Simulation summary

With HSE06 hybrid DFT, we obtain for tetragonal TeO2 (P-421m) a calculated least direct gap of 4.90 eV and a calculated band gap with spin-orbit coupling of 3.73 eV. In experiments on TeO2 (alpha-TeO2 (paratellurite), P41212), the smallest direct gap is 3.79 eV (powder, diffuse reflectance spectroscopy). In experiments on TeO2 (amorphous), the optical gap is 3.44 eV. Calculations on alpha-Cu2BaSe2 with r²SCAN+rVV10 yield a calculated band gap of 1.01 eV. In the lab, it shows a band gap of 1.63 eV (diffuse reflectance). With G0W0 from r²SCAN (with r²SCAN's spin-orbit coupling added), we obtain for BeAl2Te4 (I-4) a calculated least direct gap by G0W0 with spin-orbit coupling of 2.73 eV and a calculated excess of the least direct gap over the band gap by G0W0 with spin-orbit coupling of 0.00 eV. Calculations on MgSb2O6 (P312) with HSE06 hybrid DFT yield a formation energy of -1.67 eV per atom. In the lab, MgSb2O6 (bystromite (tetragonal), P42/mnm) shows a formation enthalpy of -1743 kJ/mol (powder, 298.15 K, high-temperature oxide melt solution calorimetry).